First-principles data

- CGaTa<sub>2</sub> MAX phase (space group P6<sub>3</sub>/mmc), gap: HSE06: r²SCAN, with independent particles absorber thickness for OD = 3 at λ = 193 nm 43 nm, real part of the film's complex refractive index at 193 nm 2.14, extinction coefficient κ of the film at a wavelength of 193 nm 2.42
- Ga2Al4O9 (space group C2/m): r²SCAN ε<sub>elec</sub> from r2SCAN 3.21
- Cl<sub>4</sub>Nb (space group C2/m): r²SCAN+rVV10 r2SCAN Boltzmann-transport lattice thermal conductivity κ<sub>l</sub> along the best-conducting direction at room temperature 6.68 W/m·K
- BMgO<sub>3</sub>Rb(110) surface (space group P2<sub>1</sub>3): r²SCAN surface energy 0.69 J/m2
- Ba<sub>5</sub>Ga<sub>6</sub>O<sub>14</sub> (space group Cmc2<sub>1</sub>): r²SCAN enthalpy of formation -2.50 eV/atom
- monoclinic InVO4 (space group C2/m): HSE V/N 13.8 A^3/atom; vs measured: InVO4 (Cmcm): volume 13.53 Å³/atom (diffraction)
- O<sub>8</sub>SnTi<sub>3</sub> (space group Cmmm): PBE0 ε<sub>∞</sub> 5.34, lowest zone-center optical phonon frequency -61 cm⁻¹, highest Γ-point phonon frequency including LO–TO splitting 826 cm⁻¹
- Al<sub>4</sub>SSe<sub>3</sub> (space group P6<sub>3</sub>mc): r²SCAN+rVV10 net spin moment 0.00 μB/atom
- Sr3Bi2O (space group Cmcm): HSE computed energy gap 0.00 eV
- O<sub>7</sub>Sb<sub>2</sub>Sr<sub>2</sub> (space group Imma): HSE computed energy gap 3.31 eV; vs measured: band gap 3.86 eV
- Ge<sub>2</sub>NaO<sub>6</sub>Sc(11-1) surface (space group C2/c): r²SCAN surface energy 0.98 J/m2
- La<sub>2</sub>O<sub>4</sub> (space group P2<sub>1</sub>/m), no spin: r²SCAN0 enthalpy of formation -3.10 eV/atom